Computed values

As measured, OsS2 (Pa-3) has a volume of 14.79 Å³/atom (diffraction). Within r²SCAN, pyrite-type OsS2 [Pa-3] is found to have a V/N of 15 Å³/atom. Within r2SCAN+rVV10, Zn(N3)2 [P2_1/c, monoclinic] is found to have a V/N of 13 Å³/atom.